Formula  Space group  Case  Theory  Remark  Result  measured
MoReO6  P21/m, #11  [001], [010] shear strain component = +4.5%  PET-OMAD-S (machine-learned potential)  doubtful  E(ε) − E(0) 17.07 meV atom⁻¹; shear component of the stress tensor 9.087 GPa  -
tetragonal TiBaO3  -  +1.5% (100) biaxial strain, out-of-plane dimension fixed  PBEsol  -  calculated E_gap 1.74 eV  unstrained TiBaO3 (P4mm): band gap 3.4 eV
NiCuZn2  Pmmm  +2.4% biaxial strain in the (010) plane, other dimensions held  PBE  -  average DOS within approximately ±0.2 eV of the Fermi level 0.427 states/eV per atom; ⟨v_F⟩ 6.517 10⁵ m/s; avg. in-plane stress (+ = tension) 5.590 GPa  -
trigonal Te  -  biaxial ε_∥ = -1%, (0001) plane  PBEsol+D3(BJ)  -  E(ε) − E(0) 0.983 meV atom⁻¹; avg. in-plane stress (+ = tension) -0.508 GPa  -
α-quartz SiO2  P3221  -  HSE06@PBE  -  calculated E_g^dir 7.987 eV  SiO2 (P42/mnm): optical gap 8.75 eV (single crystal, 290 K, optical absorption threshold)
InSbSeTe2  -  two-dimensional crystal, at the lattice parameters of BiSbSeTe2  PBE  -  calculated E_g^dir 0.910 eV  -
B2AsSb  R3m, #160  -  PBE  -  cell parameter a 3.575 Å; unit-cell edge length c 17.53 Å; theoretical density 5.604 g/cm³; average nearest-neighbour interatomic distance 2.134 Å  -
MoReS4  P-6m2  -  PBE  -  average DOS within approximately ±0.2 eV of the Fermi level 0.569 states/eV per atom; electron spin polarization in an energy window around E_F 13.51 %; maximum local spin moment 0.282 Bohr magnetons  -